Simulation summary

Formula	Space group	Case	Method	Result	lab value
FeCo4In5	P4/mmm, #123	-	PBEsol	magnetization M 0.33 μB/atom	-
tetragonal CsPbBr3	-	-1% axial strain in the [001] direction	LDA	calculated electronic band gap 1.81 eV	-
InAl3P3N	Pmm2, #25	-	PBEsol	V/N 18.3 Å³ per atom	-
O	I4/mmm, #139	2 GPa	r2SCAN+D3(BJ)	V/N 9.8 Å³ per atom	-
Pb2Hg2ZnTe5	I-4m2, #119	-	MACE-MPA-0 (machine-learned potential)	V/N 40.2 Å³ per atom	-
In4SiS3	P2/c, #13	-	r²SCAN	formation energy -0.41 eV per atom	-
Fe6PtPdNi2	P4mm, #99	-	MACE-MPA-0 (machine-learned potential)	V/N 12.7 Å³ per atom	-
Nd3GeN	Pm-3m, #221	-	r²SCAN	formation energy -1.14 eV per atom	-
Si6C5Sn	P3m1, #156	1 GPa	HSE06	calculated electronic band gap 0.00 eV	-
Ba2Pt3HgSn4	P-4m2, #115	-	AM05	V/N 24.5 Å³ per atom	-
PbBi2ZrO6	R3, #146	-	r²SCAN	hole effective mass (harmonic mean over directions) 0.916 mₑ	-
CaCu6As2	P4/mmm, #123	-	SevenNet-0 (machine-learned potential)	V/N 16.0 Å³ per atom	-
C4H10F4GeS2	P2_1/c, #14	-	HSE06+D3	lattice parameter along the a axis 7.132 Å; length of lattice vector b 11.21 Å; length of lattice vector c 11.99 Å; calculated density 2.100 g/cc; mean distance to the closest neighbouring atom 1.319 Å; cell angle beta (conventional cell) 116.7 °	a = 7.115, b = 11.182 Å (single crystal, 120 K, single-crystal X-ray diffraction, on the paper's own axes)
YZn2Tl	Cmcm, #63	-	TM	electronic density of states near the Fermi level (within about 0.2 eV) 0.366 states/eV per atom	-
Ba3CaGe2O8	P-3m1, #164	-	rigid-ion Morse (force field)	elastic modulus C44 31.36 GPa; Hill-averaged Poisson ratio 0.263; longitudinal wave speed cL in a polycrystal 4.817 km/s; transverse elastic wave velocity in the polycrystal 2.733 km/s; θD from the mean sound velocity 355.9 K	-
CuGeBiSe	R3m, #160	-	PBEsol	formation energy 0.00 eV per atom	-
Mg2LaTaO6	R-3, #148	-	PBEsol	V/N 12.8 Å³ per atom	-
NaCaHfNbO6	F-43m, #216	-	r²SCAN	V/N 12.9 Å³ per atom	-
BaSr3O3	Imm2, #44	(001) in-plane biaxial strain of -1%	PBE0	calculated minimum direct band gap 1.269 eV	-
CoNiW2P4	P-3m1, #164	shear strain of +3% between the [0001] and [1-100] directions	LDA	electronic density of states near the Fermi level (within about 0.2 eV) 0.332 states/eV per atom	-
Ti5In4Ga	P4/mmm	-	PBEsol	electronic density of states near the Fermi level (within about 0.2 eV) 0.826 states/eV per atom	-
Ta5W2	C2/m	-	PET-OMat-S (machine-learned potential)	V/N 17.6 Å³ per atom	-
Nb2C	P-3m1, #164	+2.25% biaxial strain parallel to (10-10), zero out-of-plane strain	HSE06	electronic density of states near the Fermi level (within about 0.2 eV) 0.220 states/eV per atom; Fermi-surface average of vF 3.698 10⁵ m/s; elastic strain energy 23.40 meV atom⁻¹; half-trace of the in-plane stress tensor (compression negative) 11.59 GPa	-
OsGaO4	P2_1/c, #14	-	LAK	electronic density of states near the Fermi level (within about 0.4 eV) 0.493 states/eV per atom	-